- MoSeTe, atomically thin sheet, +3% uniaxial strain along the shortest lattice vector: LAK calculated bandgap energy 1.30 eV
- InGaAsSb (Pmm2, No. 25), (010)-plane biaxial strain: -0.75%: DFT (PBEsol) calculated bandgap energy 0.00 eV
- AlTaO4 (P2/c, No. 13): HSE06 hybrid DFT calculated bandgap energy 5.23 eV
- Cd2Zn2S3Se (R3m, No. 160), +1.5% uniaxial deformation along [0001]: r2SCANh calculated bandgap energy 1.42 eV
- Cd2MnZnS4 (Cm, No. 8): DFT (PBE) calculated bandgap energy 0.76 eV
- Sc2AlN3 (Immm, No. 71), at the lattice parameters of Sc2GaN3: LAK calculated bandgap energy 1.21 eV
- Zr4S5Se3, atomically thin sheet, biaxially strained in plane by +3.2%: r2SCAN meta-GGA calculated bandgap energy 1.37 eV
- RuMoN2 (R-3m), at 6 GPa: PBE+SOC calculated bandgap energy 0.00 eV
- BeLa2Sb2Te (P-6m2, No. 187): DFT (PBE) calculated bandgap energy 0.64 eV
- rutile HfO2 (P42/mnm): GW (G₀W₀@PBE) calculated bandgap energy 5.58 eV; vs measured: HfO2 (phase not stated): band gap 5.93 eV
- Y4P2Te3 (P-43m, No. 215): HSE06 hybrid DFT calculated bandgap energy 0.67 eV
- YScIn2N4 (Pmmm): TPSS (remark: doubtful: the gap is so narrow that the bands may be crossed or inverted) calculated bandgap energy 0.08 eV
- α-SnSe (Pnma), +1.5% uniaxial strain along [100]: optB88-vdW (remark: doubtful: the k-points may have missed a band edge, or a crossing of bands) calculated bandgap energy 0.57 eV; vs measured: unstrained SnSe (orthorhombic GeS type, Pnma): band gap 0.9 eV
- CaTiCl5 (C2/c): DFT (PBE) (remark: doubtful: the gap is so narrow that the bands may be crossed or inverted) calculated bandgap energy 0.11 eV
- MgCd2MnS4 (Pm, No. 6), +1.8% [100]/[001] shear strain: HSE06 hybrid DFT calculated bandgap energy 2.52 eV
- InGa6AlN8 (P-42m), +1.2% biaxial strain in the (001) plane: HSE06@PBE calculated bandgap energy 2.48 eV
- 4H-SnS2 (P63mc, No. 186): HSE06@PBE calculated bandgap energy 2.11 eV; vs measured: band gap 2.22 eV (4-layer polytype, optical absorption)
- Na3PS4 (P-421c, No. 114): DFT-LDA calculated bandgap energy 1.97 eV; vs measured: band gap 4.05 eV (powder, UV-vis diffuse reflectance)
- ZrPtS4 (P2/m), +4.5% shear strain between [010] and [001]: LAK calculated bandgap energy 0.87 eV
- SnSi3O8 (C2, No. 5): r2SCAN meta-GGA calculated bandgap energy 4.11 eV
- V2O5 (Pbam): PBE0 calculated bandgap energy 3.13 eV; vs measured: V2O5 (Pmmn): band gap 2.1 eV
- Hf3Zr2O10 (I4/mmm, No. 139), (001)-plane biaxial strain: +3%: SCAN calculated bandgap energy 3.46 eV
- Cu3In2GaSe6 (P-4m2, No. 115), (001)-plane biaxial strain: -0.5%: PBE0 calculated bandgap energy 1.50 eV
- SnSSe, atomically thin sheet, at the lattice parameters of WSSe: revPBE calculated bandgap energy 0.00 eV